Calculated properties

zinc telluride, (111) plane strained biaxially by +0.75% by Stillinger-Weber (force field) → E(ε) − E(0) 0.861 meV/atom, average in-plane normal stress (+ tensile, − compressive) 0.652 GPa
Li2CdSnTe4 [I-42m] by HSE06 → calculated energy band gap 1.62 eV
In2Al2PSb3 [R3m], (0001) plane strained biaxially by -2% by r2SCAN → lowest zone-centre optic mode frequency (negative when imaginary) 29.01 cm^-1
ZrPt2S2Se4 [P3m1] by HISS → calculated smallest direct gap 1.156 eV
PdAuZn [I4mm] by AM05 → D(E) averaged from about 0.2 eV below to about 0.2 eV above EF 0.282 states/eV per atom, average electron speed at the Fermi level 9.192 10⁵ m/s
Cd3Zn2S5 [R3m] by PBEsol → volume per atom 22.4 A^3/atom
Y4CSeS2 [P2/m] by r2SCAN → D(E) averaged from about 0.2 eV below to about 0.2 eV above EF 0.275 states/eV per atom
CaCuAg [Imma] by PBEsol (remark: without LO-TO splitting) → top zone-centre optical mode 209 cm^-1
Sc6BiSbPS3 [C2] by LDA → D(E) averaged from about 0.4 eV below to about 0.4 eV above EF 0.415 states/eV per atom
SrLuCuS3 [Cmcm] by PET-OMAD-S (machine-learned potential) → G_VRH 21.94 GPa, VRH-averaged elastic modulus E 58.30 GPa, Poisson's ratio νH in the Hill approximation 0.329, longitudinal sound velocity vl (polycrystalline) 3.875 km s⁻¹, polycrystalline transverse sound velocity 1.956 km s⁻¹, Debye temperature ΘD from the average sound velocity 239.0 K
Ta2Co3Ni [R-3m] by PBEsol → volume per atom 12.3 A^3/atom
Mg2Zn2S2SeTe [Pm] by PBEsol → static dielectric constant κ 8.9
sulfuric anhydride [P2_1/c], +4.5% shear deformation between [001] and [010] by optB88-vdW → E(ε) − E(0) 0.909 meV/atom, shear component of the stress tensor 0.533 GPa
baddeleyite-type TiO2 [P21/c] by HSE06 (remark: without LO-TO splitting) → top zone-centre optical mode 813 cm^-1; vs observed: TiO2 (rutile, P42/mnm): highest zone-centre phonon = 826 cm⁻¹ (Raman)
TaMnRu2 [P4/mmm] by PBEsol → E_form -0.20 eV atom⁻¹
KGaGe [P6_3/mmc] by HSE06 → E_form -0.22 eV atom⁻¹